Calculated properties

Li2AgAl in F-43m was studied in DFT (PBEsol), where its volume equals 15 Å³ per atom. As measured, it has a volume of 16.00 Å³/atom (diffraction).
Within DFT (PBEsol), CSi7 in P-4m2 is found to have an elastic constant C33 of 182.9 GPa, an elastic constant C44 of 79.89 GPa, a Poisson's ratio (Hill average) of 0.247, a Vickers hardness (empirical estimate) of 9.942 GPa, a longitudinal speed of sound in a polycrystal of 8.846 km/s and a transverse speed of sound in a polycrystal of 5.130 km/s.
An isolated sheet of VFeBr6 (in-plane ε_xx = ε_yy = +1.6%) was studied in HSEsol (remark: not the ground state), where its largest spin moment on one atom equals 4.015 μB.
Within DFT (PBEsol), CdSe in Fm-3m (remark: without LO-TO splitting) is found to have a highest zone-center phonon of 99 cm⁻¹. As measured, CdSe (wurtzite, P63mc) has a zone-centre TO phonon of 171 cm⁻¹ (A1, Raman spectroscopy).
wurtzite CuCl in P63mc (+2% biaxial strain in the (0001) plane) was studied in DFT (PBE), where its strain normal to the (0001) plane equals -1.919 %.
Within MACE-MPA-0 (machine-learned potential), TiWTe8 in P422 is found to have a shear modulus (Hill average) of 21.38 GPa, a Young's modulus (Hill average) of 53.74 GPa, an elastic constant C11 of 77.48 GPa, an elastic constant C12 of 29.31 GPa, an elastic constant C13 of 15.61 GPa and an elastic constant C33 of 61.24 GPa.
Within DFT (PBE), SiC in P63/mmc (remark: doubtful: it includes the strain energy of another functional's geometry) is found to have a formation energy of 0.5 eV per atom. In experiments on SiC (F-43m), the formation enthalpy is -73.19 kJ/mol (298.15 K).
Within SevenNet-0 (machine-learned potential), In4PAsSb2 in R3m is found to have a volume of 32 Å³ per atom.